Simulation summary

zinc-blende Si0.5Ge0.5 by PBE -> V/N 22.1 Å3/atom
monoclinic Co2AgPd (P2/m, #10) by EAM (force field) -> V/N 13.7 Å3/atom
MgGeTiSnO6 (R3) by PBEsol+U -> V/N 11.6 Å3/atom
Si2SnGe (Pmm2) by LDA -> V/N 23.1 Å3/atom
hexagonal La2Sn (P63/mmc, #194) by PET-MAD-S 1.6 (machine-learned potential) -> V/N 31.5 Å3/atom
Pb8SeS3Te4 (R-3m) by MACE-MPA-0 (machine-learned potential) -> V/N 31.7 Å3/atom
pyrite-type MgTe2 (Pa-3, #205) by PBE -> V/N 29.9 Å3/atom; vs experiment: volume = 28.89 Å³/atom (diffraction)
monoclinic Si4C3Sn (Cm, #8) by PBE -> V/N 14.3 Å3/atom
rhombohedral YScGa2O6 (R3, #146) by revPBE -> V/N 11.9 Å3/atom
rhombohedral ordered CdIn1.5Al0.5O4 (R-3m, #166) by PBEsol -> V/N 13.0 Å3/atom
monoclinic ordered Sn0.5Ge0.5Se0.5Te0.25S0.25 (Pm, #6) by optB88-vdW -> V/N 28.6 Å3/atom
trigonal Ba3Zn3AsPTeO14 (P3, #143) by PBE -> V/N 15.4 Å3/atom